vdW-DF-C09 run on EuGe2-type CaSi2 (space group P-3m1) finished: enthalpy of formation = -0.46 eV/atom; vs observed: CaSi2 (R-3m): formation enthalpy -151.04 kJ/mol
PBEsol run on cubic zirconium tantalum carbide ZrTa3C4 (space group Pm-3m, #221) finished: calculated bandgap energy = 0.00 eV
PBEsol run on W3Ti2 (space group I4/mmm), on the lattice of W3Mo2 finished: electrical resistivity at 300 K = 32.8 μΩ-cm
PET-OMat-S (machine-learned potential) run on VWSi4 (space group Cmmm) finished: frequency of the lowest Γ-point optical mode (negative values denote imaginary frequencies) = 174.5 cm-1
PBE run on trigonal RuIr intermetallic (space group P-3m1, #164) finished: enthalpy of formation = -0.02 eV/atom
HSEsol run on rocksalt BaTe, -2% (001) biaxial strain finished: calculated bandgap energy = 2.08 eV
PET-OMat-S (machine-learned potential) run on layered alpha-LiAlO2, -3% [0001] uniaxial strain finished: energy difference ΔE with respect to the unstrained lattice = 5.848 meV/atom, tension-positive uniaxial stress = -7.847 GPa
PET-OMat-S (machine-learned potential) run on Hf2TiCN2 (space group P3m1) finished: arithmetic mean of the Voigt and Reuss shear moduli = 161.2 GPa, Hill-averaged Young's modulus = 394.7 GPa, c11 = 448.5 GPa, c12 = 129.2 GPa, c13 = 140.0 GPa, c33 = 434.4 GPa
HSE06@PBE run on trigonal strontium magnesium nitride SrMg2N2 (space group P-3m1, #164) finished: calculated direct band gap = 2.965 eV
BLYP run on cubic YHg intermetallic (space group Pm-3m, #221) finished: average DOS within approximately ±0.2 eV of the Fermi level = 1.138 states/eV per atom, average Fermi velocity = 3.143 10⁵ m/s
LAK run on rhombohedral B6O (space group R-3m, #166), -1% (0001) biaxial strain (remark: doubtful) finished: hole effective mass (harmonic mean over directions) = 0.527 mₑ
PBEsol run on CsCl-type CsBr (space group Pm-3m) finished: V/N = 38.3 Å3/atom
PBEsol run on cubic Li2AgAl intermetallic (space group F-43m, #216) finished: V/N = 15.1 Å3/atom; vs observed: volume 16.00 Å³/atom (diffraction)
SevenNet-0 (machine-learned potential) run on trigonal AgCuAl3 intermetallic (space group P3m1, #156) finished: enthalpy of formation = -0.09 eV/atom
PBE run on CuAl2 (space group P-3m1), on the lattice of NiAl2 finished: calculated bandgap energy = 0.00 eV; vs observed: unstrained CuAl2 (CuAl2 type, I4/mcm): band gap 0 eV (a metal, no gap)
r2SCAN run on tetragonal silver indium germanide Ag2InGe (space group P4/mmm, #123) finished: ρ = 8.732 g/cc, mean nearest-neighbor separation = 2.970 Å, length of lattice vector a = 4.200 Å, unit-cell parameter c = 4.347 Å, mean bond length between the Ge site and its 12 nearest neighbours = 3.005 Å